Simulation summary

DFT (LDA) run on TiBi2S6 (Fdd2, No. 43), under biaxial strain of +1.5% in the (001) plane (remark: doubtful: it relaxed to a cell whose proportions differ from the given one's by over 8%) finished: strain energy E_s = 1.226 meV per atom, mean biaxial stress (tension positive) = 0.462 GPa
DFT (PBEsol) run on Cs2LiBiCl6 (P4/mmm, No. 123) finished: theoretical band gap = 1.3 eV
DFT (LDA) run on ordered Hf0.5Zr0.5Cl4 (P2, No. 3), +1.5% (001) biaxial strain, out-of-plane dimension fixed finished: theoretical band gap = 3.4 eV
SevenNet-0 (machine-learned potential) run on antifluorite K2Se (Fm-3m), +3% biaxial strain in the (001) plane finished: mean atomic volume = 40 Å³ per atom [experiment: unstrained K2Se (Fm-3m): volume = 37.69 Å³/atom (diffraction)]
optB88-vdW run on SiSSe (P3m1), on the lattice of GeSSe finished: average electron effective mass = 0.37 mₑ
DFT (LDA) run on brookite TiO2 (Pbca, No. 61), -2% [001] uniaxial strain finished: average electron effective mass = 1.64 mₑ [experiment: unstrained TiO2 (anatase, I41/amd): electron mass = 1 m_e (single crystal)]
DFT (PBE) run on RbF (Fm-3m), on the lattice of CsF finished: mean clamped-ion dielectric constant = 1.919, direction-averaged n(0) = 1.385, optical birefringence (extraordinary minus ordinary) = 0.000 [experiment: unstrained RbF (cubic, Fm-3m): refractive index = 1.396 (at 589 nm); unstrained RbF (phase not stated): electronic permittivity = 1.96 (4 K)]
DFT (PBE) run on TlTaO4 (Cmc21, No. 36) finished: theoretical band gap = 0.8 eV
HSE03 run on SnSi2O6 (C222, No. 21), P = 4 GPa finished: theoretical minimum vertical band gap = 4.820 eV
DFT (LDA) run on Pd3Ag3Ge2 (R-3m, No. 166), P = 4 GPa finished: DOS within ~0.2 eV of E_F = 0.437 states/eV per atom
GFN1-xTB (tight binding) run on ordered Sn0.1Si0.4Ge0.5 (Cm, No. 8), +0.8% [001] uniaxial strain finished: mean atomic volume = 24 Å³ per atom
DFT (LDA) run on KSrZrNbO6 (F-43m) finished: average electron effective mass = 0.46 mₑ
DFT (r2SCAN) run on Ge2PBr, atomically thin sheet, -2% in-plane biaxial strain (remark: doubtful) finished: average electron effective mass = 0.44 mₑ
DFT (PBEsol) run on cubic SrTiO3 finished: Hill shear modulus = 117.4 GPa, Hill-averaged Young's modulus = 290.6 GPa, relative energy E_rel (reference: Amm2 structure) = 0.13 meV per atom, Poisson's ratio from the Hill-averaged bulk and shear moduli = 0.238, polycrystalline longitudinal elastic wave velocity v_l = 8.140 km s⁻¹ [experiment: shear modulus = 116.78 GPa (perovskite, 298 K, Hill average of single-crystal elastic constants, ultrasonic pulse), Young's modulus = 285 GPa, Poisson's ratio = 0.23, longitudinal speed of sound = 8.029 km/s (perovskite, cubic, 298 K, Hill average of single-crystal constants, ultrasonic pulse)]
DFT (PBE) run on ordered HgTe0.5Se0.5 (Fmmm, No. 69) finished: theoretical band gap = 0.0 eV
AM05 run on SbTiO3 (R3m, No. 160) (remark: doubtful: it includes the strain energy of another functional's geometry) finished: enthalpy of formation = -2.0 eV per atom